Task: estimate the r²SCAN result for hexagonal Zr6Si2B [P-62m, hexagonal].
Answer: calculated band gap 0.00 eV

Task: estimate the HSE result for monoclinic Li3Y2PuS6 [C2/m, monoclinic].
Answer: calculated band gap 2.21 eV

Q: What does HSE give for orthorhombic YbYS3 [Cmcm, orthorhombic]?
A: The calculated band gap is 1.62 eV.

Task: estimate the r2SCAN+rVV10 result for monoclinic SnAsTe3 [P21/m, monoclinic].
Answer: calculated band gap 0.00 eV

Q: What does HSE give for monoclinic HgInS [C2/m, monoclinic]?
A: The calculated band gap is 1.15 eV.

Task: estimate the HSE result for orthorhombic AgRhO3 [Pmma, orthorhombic].
Answer: calculated band gap 0.00 eV

Task: estimate the HSE result for orthorhombic TlSbO4 [Cmmm, orthorhombic].
Answer: calculated band gap 1.22 eV

Q: What does HSE give for rhombohedral BaB2S4 [R-3c, rhombohedral]?
A: The calculated band gap is 3.90 eV.

Task: estimate the HSE result for GaPaI6 [C2/m].
Answer: calculated band gap 1.72 eV

Q: What does r²SCAN give for Ti5Ge2Sb [I4/mcm]?
A: The calculated band gap is 0.00 eV.

Task: estimate the r2SCAN+rVV10 result for rhombohedral ordered SrSe0.5S0.5 [R3m, rhombohedral].
Answer: calculated band gap 2.73 eV

Q: What does GW (G0W0@r2SCAN) give for cubic perovskite barium stannate?
A: The calculated band gap is 2.97 eV.
In experiments on BaSnO3 (Pm-3m), the band gap is 2.97 eV (cubic perovskite, single crystal, 300 K, STEM-EELS).

Q: What does r²SCAN give for orthorhombic Cu2Ga2Al [Pmmn, orthorhombic]?
A: The calculated band gap is 0.00 eV.

Task: estimate the r²SCAN result for Nb2Ni2GeSi [Pmc21].
Answer: calculated band gap 0.00 eV

Task: estimate the r²SCAN result for CaRhAs2 [Pnma].
Answer: calculated band gap 0.00 eV

Q: What does HSE give for triclinic C13H10N4O4 [P-1, triclinic]?
A: The calculated band gap is 2.72 eV.